Compound; Space group; Case; experiment; Theory; Remark; Result
AlSc₄YN₆; P3m1, No. 156; -; -; rMS-RPBEl; -; reciprocal of the direction-averaged inverse hole effective mass 0.405 mₑ
Sn₄AlMg₃; Pmmm, No. 47; -; -; PBEsol; -; DOS near EF (about ±0.2 eV) 0.433 states/eV per atom
Sn₂NiU; P4/nmm, No. 129; -; -; BEEF-vdW; not the ground state; calculated Eg 0.0 eV
ZnGeTe; P3m1, No. 156; -; -; MS-PBEl; doubtful: it includes the strain energy of another functional's geometry; E_form 0.1 eV atom⁻¹
Pb₂FeMn; P4/mmm, No. 123; -; -; PBEsol+DMFT; -; "long-time d-shell moment in the paramagnet (maximum over sites) 3.545 μ_B; maximum equal-time d-shell moment 3.668 μ_B"
KScS2; C2; -; -; r2SCAN; doubtful; reciprocal of the direction-averaged inverse hole effective mass 2.679 mₑ
GaSe; F4̄3m, No. 216; -; GaSe (P-6m2): band gap 1.98 eV (modulated reflectance at room temperature); r2SCAN-L; -; calculated Eg 0.0 eV
ordered Ga₀.₂₅Al₀.₇₅N; R3m, No. 160; -; -; vdW-DF; -; mean atomic volume 11 Å³ per atom
C₈H₁₆N₂O₈S₂; P1̄, No. 2; [001] axis strained uniaxially by -1%; unstrained C8H16N2O8S2 (P-1): volume 9.32 Å³/atom (295 K, diffraction); r2SCAN+D3(BJ); -; mean atomic volume 9 Å³ per atom
GaFe₄Co₈Si₃; Pm3̄m, No. 221; -; -; SevenNet-0 (machine-learned potential); without LO-TO splitting; ω_max(Γ) 354 cm-1
Sc5HfN5; C2/m; -; -; HSE06; -; mean atomic volume 12 Å³ per atom
Rb₂SI₄; I4/mmm, No. 139; -; -; HSE06; -; incompressibility 7 GPa
In2Ga4AlP7; R3m; at 3 GPa; -; HSE06; -; dilatation ΔV/V -3.430 %
MnNi2Al; P4/mmm; -; -; r2SCAN; -; "DOS near EF (about ±0.2 eV) 0.339 states/eV per atom; average vF 5.868 10⁵ m/s; spin polarisation near the Fermi level -15.28 %; isotropic shear modulus μ (Hill approximation) 87.43 GPa; E_Hill 223.4 GPa; maximum local spin moment 3.719 μ_B"
PtFe₂Mn₃; P3m1, No. 156; -; -; HSE06; "not the ground state; doubtful: it includes the strain energy of another functional's geometry"; E_form 0.0 eV atom⁻¹
Pd₄ScCa₂Ge₃; P4̄m2, No. 115; -; -; PBEsol; without LO-TO splitting; ω_max(Γ) 254 cm-1